1. CsRbPtCl6 (space group F-43m, no. 216), at 6 GPa: revPBE calculated E_gap 1.5 eV
2. ilmenite-type SnMnO3, at 2.5 GPa: PBEsol a 5.339 angstrom, unit-cell parameter c 14.27 angstrom, mass density 6.269 g/cm^3, mean nearest-neighbour distance 2.054 angstrom, minimum distance from Mn to its nearest neighbors 2.079 angstrom, distance from Mn to its farthest first-shell neighbor 2.289 angstrom; vs experimental value: SnMnO3 (R-3) at ambient pressure: a = 5.359, c = 14.505 Å (diffraction)
3. InAl3P2As2 (space group Pm, no. 6): PBE+D3(BJ) m_e* 0.33 m_e
4. InAlO3 (space group Pm-3m): PBEsol average volume per atom 10 Å³ per atom